With r2SCAN, we obtain for tetragonal CuRu₃Ca₂Ge₄ (P4̄m2, #115) a theoretical density of 6.85 g cm⁻³, an energy relative to the most stable decomposition products of 40 meV per atom, an atomisation energy per atom of 4.73 eV atom⁻¹ and a N(EF) of 0.59 per eV per atom.
With r2SCAN+U fit to orders, Monte Carlo, we obtain for Fe2O(PO4) (I41md) (transition: Néel) a T_N from exchange constants fitted to spin-configuration energies of 283 K. Experiment gives Fe2O(PO4) (α, Pnma) a Néel temperature of 218 K (magnetic measurements).
With r2SCAN+U, we obtain for monoclinic CoCsO₂ (Cc, #9) a net spin moment of 0.00 Bohr magnetons per atom.
With HSE06, we obtain for monoclinic ReTaO₆ (C2/m, #12) a computed band gap of 2.94 eV.
Calculations on rhombohedral sodium hexafluorocobaltate(III) (R3̄, #148) (spin polarization neglected) with r2SCAN+U yield a computed smallest direct gap of 3.88 eV.
With r2SCAN, we obtain for orthorhombic Cr₂ScSi₆ (C222, #21) a maximum local magnetic moment of 1.07 Bohr magnetons, a net magnetization of 0.00 T, an absolute DOS spin polarization at EF of 0.0 % and a min(E_non-FM) − EFM of -5 meV per magnetic atom.
Calculations on La2NiTcO6 (P21/c) with r2SCAN+U yield a net spin moment of 0.00 Bohr magnetons per atom.
Calculations on MgZrS2 (P63/mmc) with r2SCAN yield a modulus of rigidity (G) of 75 GPa and a modulus of elasticity of 183 GPa.
Calculations on trigonal beryllium fluoride (P3₁21, #152) with PBE yield a ΔHf of -3.25 eV atom⁻¹. When BeF2 (phase not stated) is measured, the formation enthalpy is -1011 kJ/mol (298 K).
With optB86b-vdW, we obtain for hexagonal AgKS (P6₃/mmc, #194) a ΔHf of -0.72 eV atom⁻¹.
Calculations on cubic Co₂LiS₄ (Fd3̄m, #227) with r2SCAN yield a theoretical density of 3.84 g cm⁻³, an energy relative to the most stable decomposition products of 71 meV per atom, an atomisation energy per atom of 3.90 eV atom⁻¹ and a N(EF) of 0.79 per eV per atom.
Calculations on orthorhombic AlPdGd (Pnma, #62) with r2SCAN yield a net spin moment of 0.00 Bohr magnetons per atom.
With PBE, we obtain for PbO2 (P321) a volume per atom of 13.6 A^3/atom. Experiment gives PbO2 (P42/mnm) a volume of 13.88 Å³/atom (diffraction).
Calculations on orthorhombic CoCsF₄ (Pmma, #51) with r2SCAN+U yield a ΔHf of -2.54 eV atom⁻¹.
With r2SCAN+U+rVV10, we obtain for FeMoCl6 (Cc) a volume per atom of 23.8 A^3/atom.
With PBE, we obtain for monoclinic YSb₂O₄Cl (P2₁/c, #14) a ΔHf of -2.01 eV atom⁻¹.